Computed values

Calculations on monoclinic magnesium cadmium zinc oxide (MgCdZn2O4) in P2/m with LDA yield a calculated widest gap near the Fermi level of 0.469 eV and a calculated gap between filled and empty levels of 0.469 eV.
Calculations on Ag substituting for Zn in zincblende zinc oxide (1 in 16) with HSE06 (remark: doubtful: the run may have ended in a false, metastable or unconverged electronic or spin state) yield a calculated widest gap near the Fermi level of 1.746 eV, a calculated gap between filled and empty levels of 0.000 eV and a net spin moment of the cell of 1 μB. When undoped ZnO (zinc blende, F-43m) is measured, the band gap is 3.27 eV.
With MN12-SX, we obtain for stannite-type Cu2HgGeS4 a calculated widest gap near the Fermi level of 0.972 eV and a calculated gap between filled and empty levels of 0.972 eV. As measured, Cu2HgGeS4 (high-temperature orthorhombic, Pmn21) has a band gap of 1.6 eV.
Calculations on neutral antisite Pd on the Hg sublattice in monoclinic rubidium palladium mercury chloride (Rb2PdHg2Cl8) in C2/m (26-atom cell) with HSE06 yield a calculated widest gap near the Fermi level of 3.139 eV and a calculated gap between filled and empty levels of 3.139 eV.
With TASK, we obtain for Pb substituting for In (site 1 of 2) in monoclinic barium indium oxide (BaIn2O4) in P21/m (1 in 8) (remark: doubtful) a calculated widest gap near the Fermi level of 2.124 eV. Experiment gives undoped BaIn2O4 (monoclinic, P21/c) a band gap of 2.8 eV (powder, diffuse reflectance).
Calculations on tetragonal potassium copper hydride (KCuH2) in I-42d with M11 yield a calculated widest gap near the Fermi level of 8.476 eV and a calculated gap between filled and empty levels of 8.476 eV.
Calculations on perovskite lanthanum indate with DSH yield a calculated widest gap near the Fermi level of 5.323 eV and a calculated gap between filled and empty levels of 5.323 eV.
Calculations on monoclinic KFeSSe in P2 with HSE06 yield a calculated widest gap near the Fermi level of 2.215 eV, a calculated gap between filled and empty levels of 2.215 eV and a largest spin moment on one atom of 3.700 μB.
Calculations on Al2SiO5 in Pnnm with RS-DDH yield a calculated widest gap near the Fermi level of 8.768 eV and a calculated gap between filled and empty levels of 8.768 eV. Measurements on it find a band gap of 9.2 eV (andalusite, 300 K, normal-incidence specular reflectance).
With HSE06, we obtain for trigonal magnesium mercury zinc telluride (Mg2HgZnTe4) in P3m1 a calculated widest gap near the Fermi level of 1.350 eV and a calculated gap between filled and empty levels of 1.350 eV.
Calculations on Cd2Zn4S3Se3 in Pm with HSE06 yield a calculated widest gap near the Fermi level of 2.191 eV and a calculated gap between filled and empty levels of 2.191 eV.
Calculations on trigonal sodium thorium fluoride (Na2ThF6) in P321 with r²SCANh yield a calculated widest gap near the Fermi level of 8.608 eV and a calculated gap between filled and empty levels of 8.608 eV.